Calculated properties

Compound	Symmetry	Case	Functional	Computed smallest direct gap [eV]	lab value
zincblende GaSb	-	at a pressure of 1 GPa	MS2	0.561	GaSb (sphalerite, F-43m) at ambient pressure: band gap 0.72 eV (at Γ)
trigonal potassium platinum carbide K$_{2}$PtC$_{2}$	P$\bar{3}$m1	-	WC	0.957	-
delafossite CuRhO2	R-3m	-	HSEsol	2.999	-
zincblende ZnS	-	at a pressure of 9 GPa	B3LYP	4.090	ZnS (zinc blende, F-43m) at ambient pressure: band gap 3.68 eV (direct, bulk)
KLaS2	R-3m	+4.5% biaxial strain in the (0001) plane, other dimensions held	HSE06@PBE	4.019	-
lonsdaleite Si	-	-	GW (G0W0 from PBE)	1.641	Si (phase not stated): smallest direct gap 3.4 eV (4.2 K, at the Γ point)
zincblende ZnO	-	at a pressure of 3 GPa	HSE06@PBE	2.504	ZnO (zinc blende, F-43m) at ambient pressure: band gap 3.27 eV
tetragonal Li$_{2}$CaGeO$_{4}$	I$\bar{4}$2m	-	GW (G0W0 from PBE)	6.719	-
wurtzite ZnSe	-	-	DFT-PBE	1.185	band gap 2.8 eV (wurtzite)
fluorite-type SrCl$_{2}$	Fm$\bar{3}$m	-	GW (G0W0 from PBE)	8.039	band gap 7.5 eV
LiAlO2	I41/amd	-	DFT-PBEsol	6.247	-
BN	Fmm2	at 4 GPa	HSE06@PBE	5.918	BN (hexagonal (layered), P63/mmc): smallest direct gap 6.42 eV (film, 300 K, photocurrent excitation spectroscopy)
tetragonal gallium aluminum arsenide GaAl$_{2}$As$_{3}$	I$\bar{4}$m2	-	PBEsol+D3(BJ)	1.332	-
tetragonal AlBAs$_{2}$	P$\bar{4}$m2	+0.5% axial strain in the [100] direction	HSE06@PBE	1.329	-
tetragonal BAlN$_{2}$	P$\bar{4}$m2	-	DFT-PBE	3.084	-
Sc2AlN3	I4/mmm	-	TASK	1.172	-